How well do first-principles methods describe C8H18N2O12Se2V2 (P-1)?

Volume: calculated: r2SCAN+U+rVV10 9.9 Å³/atom | experiment: 10.36 Å³/atom (100 K, diffraction)